{"compound": "CsRbSc4Hf4N10", "space_group": "P2/m", "method": "r2SCAN", "mean atomic volume [Å³/atom]": 13.4}
{"compound": "AsFe₂NaO₁₂S₂", "space_group": "P1̄, No. 2", "method": "r²SCAN+rVV10", "mean atomic volume [Å³/atom]": 12.7}
{"compound": "O₃SnTi", "space_group": "R3̄, No. 148", "method": "HSE06", "mean atomic volume [Å³/atom]": 17.3}
{"compound": "Ba₅In₂NbO₁₀", "space_group": "P4/mmm, No. 123", "method": "r2SCAN", "mean atomic volume [Å³/atom]": 17.1}
{"compound": "BiPS₄", "space_group": "Ibca, No. 73", "lab value": "volume 24.13 Å³/atom (diffraction)", "method": "r²SCAN+rVV10", "mean atomic volume [Å³/atom]": 23.9}
{"compound": "MoN₄Sc₂Zr", "space_group": "P2/c, No. 13", "method": "r2SCAN", "mean atomic volume [Å³/atom]": 11.1}
{"compound": "B₄Ba₂In₄LaN₄", "space_group": "P3m1, No. 156", "method": "r2SCAN", "mean atomic volume [Å³/atom]": 21.4}
{"compound": "HfO₈Th₃", "space_group": "Pm3̄m, No. 221", "method": "r²SCAN+rVV10", "mean atomic volume [Å³/atom]": 13.6}